Computed values

SiGe in Pm; DFT (PBE); volume 22.1 Å³/atom
tetragonal As3ClMgZr2 in P4/mmm, No. 123; r2SCAN meta-GGA; volume 22.2 Å³/atom
tetragonal Cd2Pd in I4/mcm, No. 140; WC; volume 19.0 Å³/atom
FePd in P63/mmc, -1% biaxial strain in the (0001) plane; DFT (PBEsol); volume 13.1 Å³/atom
trigonal B3PSb2 in P3m1, No. 156, +1% isotropic strain within the (0001) plane; r2SCAN meta-GGA; volume 16.2 Å³/atom
A15 V3Si in Pm-3n, -2% biaxial strain in the (111) plane; PET-OMat-S (machine-learned potential); volume 12.7 Å³/atom [experiment: unstrained V3Si (Pm-3n): volume 13.03 Å³/atom (diffraction)]
orthorhombic As6GaIn6P in Imm2, No. 44; SevenNet-0+D3(BJ) (machine-learned potential); volume 27.1 Å³/atom
CuBiS2 in P3m1, at 2 GPa; DFT (PBE); volume 23.2 Å³/atom [experiment: CuBiS2 (Pnma) at ambient pressure: volume 21.85 Å³/atom (diffraction)]
orthorhombic Al3AsSb2 in Imm2, No. 44; DFT (PBE); volume 28.0 Å³/atom
La4Pt3O10 in I4/mmm; MACE-MPA-0 (machine-learned potential); volume 14.0 Å³/atom
tetragonal Bi2PbTe4 in I-4m2, No. 119; DFT-LDA; volume 34.4 Å³/atom
rhombohedral AlGa2InO6 in R3, No. 146, -2% strain applied along the [11-20] axis; MACE-MPA-0+D3(BJ) (machine-learned potential); volume 10.1 Å³/atom
TlGaBi2 in P4/mmm, -1.6% uniaxial strain along [100]; DFT (PBEsol); volume 27.8 Å³/atom
cubic Se in Pm-3m, No. 221; rSCAN; volume 22.2 Å³/atom [experiment: Se (P21/c): volume 29.81 Å³/atom (299 K, diffraction)]
monoclinic Sc4Se3Te3 in Cm, No. 8; PBE+D3(BJ); volume 23.5 Å³/atom
trigonal AlAs3GaIn in P3m1, No. 156; SevenNet-0 (machine-learned potential); volume 25.6 Å³/atom
orthorhombic Ba2I2O in Ibam, No. 72; vdW-DF-cx; volume 35.0 Å³/atom
monoclinic C2Lu2O7 in C2/m, No. 12; DFT (PBE); volume 10.7 Å³/atom
trigonal Cd4Se3Te3Zn2 in P3m1, No. 156; DFT-LDA; volume 27.8 Å³/atom
rhombohedral C5HfNb4 in R-3m, No. 166, +1.2% isotropic strain within the (0001) plane; r2SCAN+rVV10; volume 11.6 Å³/atom
tetragonal FeMnNi3Pd3 in P4mm, No. 99, -1% isotropic strain within the (001) plane; MACE-MPA-0 (machine-learned potential); volume 13.2 Å³/atom
MoSSe in P-6m2, +1% biaxial strain in the (0001) plane; GFN1-xTB (tight binding) (remark: doubtful: it relaxed to a cell whose proportions differ from the given one's by over 8%); volume 19.3 Å³/atom
LaAlSi in I41md, -2.4% biaxial strain in the (001) plane; DFT-LDA; volume 21.1 Å³/atom
trigonal BP2Sb in P3m1, No. 156; DFT-LDA; volume 16.9 Å³/atom